Measurements on B2S3 (P21/c) find a volume of 20.04 Å³/atom (diffraction). We ran revPBE on monoclinic B2S3 (space group P21/c) (remark: it relaxed far from the starting structure) and found that its atomic volume is 41.9 Å³/atom.